Simulation summary

Within HSE06 hybrid DFT, orthorhombic Ca3SiO in Imma (-0.5% [010] uniaxial strain) is found to have a lattice constant a of 6.658 Å, a lattice constant b of 9.366 Å, a lattice constant c of 6.685 Å, a density of 2.618 g/cm³, a mean distance to the nearest neighbour of 2.507 Å and a shortest distance from Si to its first shell of neighbours of 3.093 Å. As measured, Ca3SiO (Imma) has a = 6.67, b = 9.43, c = 6.67 Å (powder X-ray diffraction, on the paper's own axes).

Within HSE06 hybrid DFT, tetragonal Sr2Sc2O5 in P4/mmm (biaxially strained by -0.75% in the (100) plane) is found to have a theoretical smallest direct gap of 3.522 eV, an energy relative to the unstrained cell of 0.483 meV/atom and a mean in-plane stress, positive in tension of -0.764 GPa.